Calculated properties

TaAsBr, 2D sheet | PBEsol (remark: doubtful) | workfunction: 3.86 eV
MnP-type NiSi in Pnma, +0.5% biaxial strain in the (001) plane | MACE-MPA-0 (machine-learned potential) | volume: 12.1 A^3/atom [measured: unstrained NiSi (Pnma): volume = 12.10 Å³/atom (diffraction)]
Co2NiSi6 in Immm, #71, +1.5% uniaxial deformation along [001] | PBEsol | near-Fermi-level density of states (DOS, window half-width ≈ 0.2 eV): 0.237 states/eV per atom | strain-induced change in total energy: 2.034 meV/atom | axial stress under uniaxial loading (tensile positive): 3.441 GPa
TiNbAlC in P-6m2, #187, +3% [0001] uniaxial strain, lateral dimensions fixed | r2SCAN | near-Fermi-level density of states (DOS, window half-width ≈ 0.2 eV): 0.337 states/eV per atom
wurtzite AlN in P6_3mc, #186, under 9 GPa | PBE+D3(BJ) | electron effective mass m*: 0.32 m_0
InGaPSb in P3m1, #156, -2.4% isotropic strain within the (0001) plane | MACE-MPA-0+D3(BJ) (machine-learned potential) | strain-induced change in total energy: 12.26 meV/atom | average in-plane stress (tensile positive): -3.086 GPa
HfZrP2F2, sheet | PBE | mh* (harmonic average over directions): 0.592 m_0
TaNbCN in P4/mmm, +4.5% uniaxial strain along [001], other dimensions held | r2SCAN | near-Fermi-level density of states (DOS, window half-width ≈ 0.2 eV): 0.392 states/eV per atom | avg. Fermi velocity vF: 8.294 10⁵ m/s | strain-induced change in total energy: 39.65 meV/atom | axial stress under uniaxial loading (tensile positive): 23.91 GPa
InTe, 2D sheet, isotropic in-plane strain of +0.5% | HSE06 | IP: 5.80 eV
ErCoCuB2 in I-4m2 | PBEsol | near-Fermi-level density of states (DOS, window half-width ≈ 0.2 eV): 2.164 states/eV per atom | spin polarisation near the Fermi level: -64.13 % | maximum local spin moment: 2.628 μB
Mg3ZnO4 in Pm-3m, #221 | r2SCAN | G_VRH: 121.0 GPa | VRH Young's modulus: 295.3 GPa | total energy with respect to the P4/mmm structure: -1.74 meV/atom | isotropic Poisson ratio (VRH): 0.220 | isotropic aggregate VP: 8.682 km/s
GeC in R-3m, #166 | PBE | volume: 12.6 A^3/atom
Co4PtGe in P-6m2, #187, cell parameters taken from Co4NiGe | LDA | near-Fermi-level density of states (DOS, window half-width ≈ 0.2 eV): 1.271 states/eV per atom | spin polarisation near the Fermi level: -40.83 % | maximum local spin moment: 1.271 μB
Ti8C5 in R-3m, #166, +0.75% uniaxial deformation along [0001] | PBE | mean transverse normal strain: -0.132 %
Fe3Se4 in C2/m, #12, NSP calculation | r2SCAN | near-Fermi-level density of states (DOS, window half-width ≈ 0.4 eV): 0.760 states/eV per atom
Pt8GeSi7 in Pm, +1.5% shear strain between [100] and [001] | PBEsol | mean nearest-neighbour distance: 2.426 Å | shortest Ge–neighbor distance in the first coordination shell: 2.474 Å | maximum first-shell bond length around germanium: 2.894 Å